Compound  Symmetry  System  Method  Remark  Calculated direct band gap [eV]  experiment
ZrS3  No. 11  -  HSEsol  -  1.93  smallest direct gap = 2.57 eV (ZrSe3 type, single crystal, E perpendicular to b, optical absorption)
spherocobaltite (CoCO3)  -  -  LAK  -  1.95  -
ErVO4  No. 141  -  r2SCAN+rVV10  4f levels left out  3.32  -
Na3Li(SO4)2·6H2O  No. 161  -  r2SCANh  -  6.86  -
KGaSnSe4  I222  -  r2SCAN+D3  -  2.02  KGaSnSe4 (γ, cubic, Pa-3): band gap = 2.1 eV
orthorhombic perovskite TbScO3  -  structure from r2SCAN relaxation  DD-RSH-CAM  4f levels left out  7.81  TbScO3 (Pnma): optical gap = 5.61 eV (extrapolated as a direct edge, at an unstated temperature, by spectroscopic ellipsometry, on a film)
Tl2O  No. 166  -  HSEsol  -  1.04  -
InSb2Se4Br  C2/m  -  HSE06, corrected for spin-orbit coupling  -  1.67  band gap = 1.35 eV (UV-vis diffuse reflectance)
red lead (Pb3O4)  -  -  revTPSS  -  1.33  -
rhombohedral LaAlO3  R-3c  -  hybrid DFT (HSE06)  -  5.52  band gap = 5.6 eV (perovskite)
hashemite (BaCrO4)  -  structure from r2SCAN relaxation  TASK  -  3.53  band gap = 2.63 eV
zircon-type YAsO4  -  structure from r2SCAN relaxation  HISS  -  7.22  -
zinc-blende GaSb  F-43m  on the r2SCAN+rVV10 structure  mTASK  -  0.89  band gap = 0.72 eV (zinc blende, 300 K, optical absorption)
spinel FeCr2S4  Fd-3m  -  HSEsol  -  1.85  -
Na3As-type Na3Sb  -  -  rVV10  -  0.36  band gap = 1.1 eV (α)
orthorhombic ZnSb  Pbca  on the r2SCAN structure  G0W0@r2SCAN  -  0.94  -